{"compound": "α-SnSe", "space_group": "Pnma", "system": "sheet, 1 layer", "method": "rev-vdW-DF2", "E_vac − E_CBM [eV]": 3.56, "experimental value": "SnSe (orthorhombic (GeS-type, Pnma)): electron affinity 4.03 eV ((100) face, photoemission plus optical absorption)"}
{"compound": "BN", "space_group": "P-6m2", "system": "2D sheet, thickness 1 layer", "method": "HSE06@PBE", "E_vac − E_CBM [eV]": 0.99, "experimental value": "BN (cubic, F-43m): electron affinity -0.3 eV"}
{"compound": "chalcopyrite SnZnSb2", "system": "(110) surface plane, film 6.7 angstroms in thickness", "method": "HSEsol", "E_vac − E_CBM [eV]": 4.81}
{"compound": "PtS2", "space_group": "P-3m1", "system": "2D sheet, 5L", "method": "r2SCAN meta-GGA", "E_vac − E_CBM [eV]": 4.99}
{"compound": "Si3GeSn2", "space_group": "Imm2", "system": "(100) surface plane, 8.2 Å film with H-terminated surfaces", "method": "optB86b-vdW", "E_vac − E_CBM [eV]": 3.90}
{"compound": "Na2PS3", "space_group": "C2/m", "system": "(110) surface, 16.7 Å film", "method": "HSE06@PBE", "E_vac − E_CBM [eV]": 1.77}
{"compound": "Cu2O", "space_group": "Pn-3m", "system": "(111) surface, 9.8 Å film", "method": "DFT-LDA", "E_vac − E_CBM [eV]": 4.21, "experimental value": "Cu2O (cuprite, Pn-3m): electron affinity 3.2 eV"}
{"compound": "AlGaO3", "space_group": "R-3", "system": "(0001) surface plane, film 17.9 angstroms in thickness", "method": "WC", "E_vac − E_CBM [eV]": 3.05}
{"compound": "PbSb2O6", "space_group": "P-31m", "system": "(11-20) surface, 5.4 Å film", "method": "r2SCAN meta-GGA", "E_vac − E_CBM [eV]": 4.28}
{"compound": "AlCr3O4Cl4", "system": "neutral V_{O} defect (next to 4 Cr) in a sheet, 24 atoms/cell", "method": "DFT (PBEsol)", "remark": "doubtful", "E_vac − E_CBM [eV]": 4.99}
{"compound": "WSe2", "system": "2D sheet, biaxial strain ε_∥ = +1%", "method": "DFT (PBE)", "E_vac − E_CBM [eV]": 3.73}
{"compound": "TiO2", "system": "film, in (110) orientation,, ≈13 Å thick, O → Se substitution at the outermost O sites", "method": "DFT (PBE)", "E_vac − E_CBM [eV]": 5.44}